B2 ScRu, -1.5% uniaxial strain parallel to [110] / PBEsol (remark: without LO-TO splitting) / top optical phonon: 227 cm-1
Ge3 Pt8 Si1 in P-6m2 / PBEsol / volume: 15.2 Å³/atom
Au1 Cl1 P1 Sb1 in P3m1, in the AuSbAsCl lattice / r2SCAN+rVV10 (remark: doubtful) / density of states within about 0.2 eV of the Fermi level: 0.354 states/eV per atom
VNbAs2Cl2 in P2/m / PBEsol / lattice constant a: 5.912 Å / lattice constant b: 3.271 Å / lattice constant c: 6.484 Å / density: 5.301 g/cm³ / mean distance to the nearest neighbour: 2.449 Å / β of the conventional cell: 114.4 °
PF4Cl in P4/nmm / PBE / energy of formation: -1.92 eV/atom
HgZnS2 in P63mc, at 1.5 GPa / PBE / volume: 22.8 Å³/atom
TaNb6N7 in P-6m2, +2.4% biaxial strain in the (0001) plane / MACE-MPA-0 (machine-learned potential) / energy relative to the unstrained cell: 29.51 meV/atom / mean in-plane stress, positive in tension: 17.46 GPa
N1 V1 in Fm-3m / PET-OMAD-S (machine-learned potential) / shear modulus (Hill average): 153.4 GPa / Young's modulus (Hill average): 397.1 GPa / elastic constant C11: 627.3 GPa / elastic constant C12: 168.5 GPa / elastic constant C44: 116.6 GPa; vs lab value: shear modulus 142 GPa (NaCl type), Young's modulus 380 GPa (cubic, 298 K); N1 V1 (Fm-3m): C12 135 GPa (film, line-focus acoustic microscopy), C44 133 GPa (film, line-focus acoustic microscopy); N1 V1 (cubic, Fm-3m): C11 530 GPa (epitaxial single-crystal film on MgO(001), 1.2 um thick, SAW velocity directional variation)
GdPtHgMg in F-43m / PET-OMat-S (machine-learned potential) (remark: without LO-TO splitting) / top optical phonon: 180 cm-1
SiGe7 in P-43m / PET-OMAD-S (machine-learned potential) / bulk modulus: 67 GPa
O8 Si3 Zr1 in R3m, under 2 GPa / WC / volume: 19.9 Å³/atom
Fe2Co5 in I4/mmm, -0.5% biaxial strain in the (001) plane / r2SCAN (remark: doubtful) / energy relative to the unstrained cell: 0.561 meV/atom / mean in-plane stress, positive in tension: -1.144 GPa
Hg1 Pd1 in P213 / PET-OMAD-S (machine-learned potential) / energy of formation: -0.18 eV/atom; vs lab value: Hg1 Pd1 (P4/mmm): formation enthalpy -11.3 kcal/mol
InGaTe2 in P-6m2 / WC (remark: doubtful: the gap is so narrow that the bands may be crossed or inverted) / theoretical smallest direct gap: 0.117 eV
B1 In1 N2 in P3m1 / PBE / hole mass (harmonic mean over directions): 0.398 m_e
rutile-type WO2 / PBE / energy of formation: -1.85 eV/atom; vs lab value: WO2 (P21/c): formation enthalpy -590 kJ/mol (298 K)
Hg1 S1 Te1 Zn1 in P4/mmm / r2SCAN / volume: 22.8 Å³/atom
Cd2 Hg1 Te3 in I-4m2 / HSE06@PBE (remark: doubtful: the k-mesh, or the interpolation on it, may be too coarse) / theoretical smallest direct gap: 0.873 eV
Hf1 Re2 in P63/mmc / r2SCAN / density of states within about 0.4 eV of the Fermi level: 0.782 states/eV per atom
Ba1 F4 Sr1 in Pmn21, shear strain of +2.4% between the [010] and [100] directions / PET-OMat-S (machine-learned potential) / energy relative to the unstrained cell: 0.796 meV/atom / shear stress: 0.612 GPa
In2AlSb3 in Imm2 / MACE-MPA-0 (machine-learned potential) / volume: 33.8 Å³/atom
Mo4AlS8 in F-43m, +1.5% biaxial strain in the (001) plane, other dimensions held / PBE / net moment: 0.00 μB/atom
Ge3 Si1 in P-4m2, -1% uniaxial strain parallel to [001] / PBE / lattice constant a: 4.023 Å / lattice constant c: 5.613 Å / density: 4.496 g/cm³ / mean distance to the nearest neighbour: 2.442 Å / shortest distance from Si to its first shell of neighbours: 2.432 Å / longest distance from Si to its first shell of neighbours: 2.432 Å
Ge1 O4 Si1 in Ima2, in the SnSiO4 lattice / r2SCAN / theoretical smallest direct gap: 3.278 eV